Computed values

post-perovskite MgGeO3, Mo atom occupying a Ge lattice site, sublattice concentration 1/6; DFT-r2SCAN (remark: doubtful); calculated widest gap near the Fermi level 1.438 eV [measured: undoped MgGeO3 (Pbca): optical gap = 5.68 eV (polycrystal, 295 K, diffuse reflectance)]
Ga6InN7 (R3, No. 146), neutral missing N atom (site 3 of 3), periodic cell with 28 atoms; DFT-HSE06; calculated widest gap near the Fermi level 2.498 eV; calculated gap between filled and empty levels 0.000 eV
Ba2OTe (P4/nmm), Sb substituting for Te, 25% Sb; DFT-r2SCAN; calculated widest gap near the Fermi level 1.129 eV; calculated gap between filled and empty levels 0.108 eV [measured: undoped Ba2OTe (P4/nmm): optical gap = 3.0 eV (approximate value)]
Hf2PbCaO6 (Imm2, No. 44), La atom occupying a Ca lattice site, sublattice concentration 1/4; DFT-HSE06; calculated widest gap near the Fermi level 4.373 eV; calculated gap between filled and empty levels 0.000 eV
PbZr3O8 (I-42m, No. 121), neutral missing O atom (4-fold site), periodic cell with 24 atoms; DFT-HSE06; calculated widest gap near the Fermi level 3.286 eV; calculated gap between filled and empty levels 3.286 eV
carlfriesite (CaTe3O8); sX-LDA; calculated widest gap near the Fermi level 3.565 eV; calculated gap between filled and empty levels 3.565 eV
SnPb2MgSe4 (P-1, No. 2), Br atom occupying a Se lattice site (next to 1 Mg, 3 Pb and 2 Sn), sublattice concentration 1/16; HLE17; calculated widest gap near the Fermi level 1.054 eV; calculated gap between filled and empty levels 0.000 eV
moganite (SiO2), Br atom occupying an O lattice site (site 1 of 3), sublattice concentration 1/24; DFT-HSE06; calculated widest gap near the Fermi level 3.189 eV; calculated gap between filled and empty levels 2.697 eV; net spin moment of the cell 1 μB; largest spin moment on one atom 0.137 μB [measured: undoped SiO2 (amorphous, fused silica): band gap = 9.0 eV (298 K)]
chalcopyrite CuBSe2 (I-42d, No. 122), P atom occupying a Cu lattice site, sublattice concentration 1/8; DFT-HSE06 (remark: doubtful); calculated widest gap near the Fermi level 1.633 eV
wurtz-stannite CdAg2GeS4; r2SCAN+D3(BJ); calculated widest gap near the Fermi level 1.120 eV; calculated gap between filled and empty levels 1.120 eV [measured: CdAg2GeS4 (orthorhombic): band gap = 2.32 eV]
Pb8STe7 (P-1), Sn substituting for Pb (site 2 of 4), 1 in 16; r2SCAN+rVV10; calculated widest gap near the Fermi level 0.744 eV; calculated gap between filled and empty levels 0.744 eV
TlNaS3 (Cm, No. 8); r2SCAN0; calculated widest gap near the Fermi level 2.861 eV; calculated gap between filled and empty levels 2.861 eV
wurtzite CdTe (P6_3mc, No. 186), Sn atom occupying a Te lattice site, sublattice concentration 1/18; DD-r2SCANH (remark: doubtful); calculated widest gap near the Fermi level 0.904 eV; calculated gap between filled and empty levels 0.904 eV [measured: CdTe (P63mc): band gap = 1.47 eV (film, UV-Vis absorption)]
KRuTeO6 (P312), neutral Ru interstitial, 27-atom cell; DFT-HSE06 (remark: not the ground state; doubtful); calculated widest gap near the Fermi level 1.107 eV
In6P5As (Pm, No. 6), neutral missing P atom (site 5 of 5), periodic cell with 24 atoms; DFT-HSE06; calculated widest gap near the Fermi level 0.373 eV; calculated gap between filled and empty levels 0.000 eV
Hf2GeSiO8 (Cmmm, No. 65); DFT-HSE06; calculated widest gap near the Fermi level 3.301 eV; calculated gap between filled and empty levels 3.301 eV
Al3In2P2As3 (C2, No. 5), neutral As on the Al site (site 2 of 2), periodic cell with 30 atoms; DFT-HSE06; calculated widest gap near the Fermi level 0.962 eV; calculated gap between filled and empty levels 0.962 eV
Nb2NaKO6 (Pm, No. 6), N atom occupying an O lattice site (site 1 of 6), sublattice concentration 1/24; TASK; calculated widest gap near the Fermi level 1.098 eV; calculated gap between filled and empty levels 1.098 eV
Sn8Pb2Se5Te5 (P1, No. 1); BEEF-vdW; calculated widest gap near the Fermi level 0.310 eV; calculated gap between filled and empty levels 0.310 eV
Ga6P3As2Sb (Pmm2); DSH; calculated widest gap near the Fermi level 1.456 eV; calculated gap between filled and empty levels 1.456 eV
Rb3PdF5 (P4/mbm); SCAN0; calculated widest gap near the Fermi level 5.894 eV; calculated gap between filled and empty levels 5.894 eV
AlSc3Y2N6 (Pm, No. 6), neutral Al on the Y site (site 2 of 2), periodic cell with 24 atoms; DFT-r2SCAN; calculated widest gap near the Fermi level 1.041 eV; calculated gap between filled and empty levels 1.041 eV
Ba3CaRu2O9 (P63/mmc); DFT-HSE06 (remark: not the ground state); calculated widest gap near the Fermi level 1.702 eV; calculated gap between filled and empty levels 1.702 eV; largest spin moment on one atom 1.157 μB
AlAgTe2 (I-42d, No. 122), B atom occupying an Al lattice site, sublattice concentration 1/8; DFT-HSE06; calculated widest gap near the Fermi level 1.995 eV; calculated gap between filled and empty levels 1.995 eV [measured: undoped AlAgTe2 (I-42d): band gap = 2.27 eV]